Calculated properties

formula, symmetry, case, method, remark, low-frequency dielectric constant, lab value
hexagonal perovskite Ba5Ta4O15, -, under biaxial strain of +2% in the (0001) plane, DFT (PBEsol), -, 62.0, "unstrained Ba5Ta4O15 (P-3m1): static permittivity = 30 (ceramic, at microwave frequencies)"
SrO, P63mc, on the lattice of BaO, DFT (PBEsol), doubtful: two programs disagree under PBEsol, 12.4, "unstrained SrO (Fm-3m): static permittivity = 13.3 (273 K, dielectric measurement at 2 MHz)"
triclinic BeAl2Te3Se, "P1, triclinic", uniaxially strained by +1.5% along [100], DFT (PBEsol), -, 10.2, -
tetragonal YSi2TaO8, "I-4m2, tetragonal", -, r2SCAN meta-GGA, -, 12.4, -